rev-vdW-DF2 predicts that WMoSSe3 (P3m1) has a mean atomic volume of 19.9 Å³ per atom.
DFT (PBEsol) predicts that ZrTa2TiSi4 (Pmmm) (pressurized to 6 GPa) has a computed bandgap of 0.00 eV.
rev-vdW-DF2 predicts that GeSSe (P3m1) has a mean atomic volume of 21.4 Å³ per atom.
PET-MAD-S 1.6 (machine-learned potential) predicts that PbSn (I-4m2) has a softest optical mode frequency at q = 0 (negative if unstable) of 29.08 cm⁻¹.
r2SCAN meta-GGA gives TiVSi2 (Immm) (remark: doubtful: it includes the strain energy of another functional's geometry) a heat of formation of -0.42 eV per atom.
DFT (PBE) predicts that α-Ti (P63/mmc) has a volumetric mass density of 4.568 g/cc, a mean nearest-neighbour distance of 2.880 Å, a length of lattice vector a of 2.938 Å, a length of lattice vector c of 4.654 Å and a minimum nearest-neighbour distance for Ti of 2.880 Å. Experiment gives it a density of 4.49 g/cm³ (given as specific gravity) and a = 2.95, c = 4.683 Å (α, hcp, commercially pure).
MS2 predicts that Re2S3Se (P3m1) has a density of states N(E) averaged over approximately EF ± 0.2 eV of 0.757 states/eV per atom.
SevenNet-l3i5 (machine-learned potential) predicts that rock-salt YSb has a mean atomic volume of 30.0 Å³ per atom. Measurements on it find a volume of 29.28 Å³/atom (diffraction).